| formula | symmetry | case | method | remark | result | experiment |
|---|---|---|---|---|---|---|
| RbK2TmV2O8 | P-3m1 | - | DFT-HSE06 | 4f levels left out | computed direct band gap 5.10 eV; computed E_gap with SO coupling 4.96 eV | - |
| Ni6SnSb | Pmm2 | (100) surface, no spin | DFT-r2SCAN | - | surface energy σ 1.4 J/m2 | - |
| ilmenite ZnSnO3 | - | - | DFT-r2SCAN | - | net spin moment 0.0 μB per atom | - |
| KBa2PCl2 | P6_3mc, #186 | (10-10)-oriented surface | r2SCAN+rVV10 | about 0.9 eV less on a face of like energy | electron affinity (semilocal DFT) 1.72 eV; depth of the valence band maximum below the vacuum level in semilocal DFT 3.35 eV | - |
| In3SbO7 | P-1, #2 | - | DFT-r2SCAN | - | ΔHf -1.7 eV per atom | - |
| Bi2MgO6 | P42/mnm | - | r2SCAN+rVV10 | - | D_calc 7.88 g cm⁻³; decomposition energy ΔEd (compound minus competing phases) 13 meV/atom; cohesive energy (E_coh) 4.12 eV per atom | - |
| RuZn3 | I4/mmm, #139 | - | DFT-r2SCAN | - | mean atomic volume 14 Å3/atom | volume = 13.80 Å³/atom (293 K, diffraction) |
| ordered Cd0.25Zn0.75O | P2_1, #4 | (102)-oriented surface | DFT-r2SCAN | - | surface energy σ 1.0 J/m2 | - |
| Ta3BC2 | Cmcm, #63 | hydrogen at an interstitial site | revTPSS | in a cell of 48 atoms | binding energy (BE) of one additional H atom -1.01 eV; partial atomic volume of a single added H atom 2.2 Å^3 | - |
| Zr7Sn15TaTcO48 | P1 | - | DFT-r2SCAN | - | mean atomic volume 12 Å3/atom | - |
| Pd3AuNb2Te12 | Pm, #6 | - | r2SCAN+rVV10 | - | net spin moment 0.0 μB per atom | - |
| Zn2SeS | Pna21 | - | DFT-r2SCAN | - | modulus of rigidity (G) 32 GPa; E 84 GPa | - |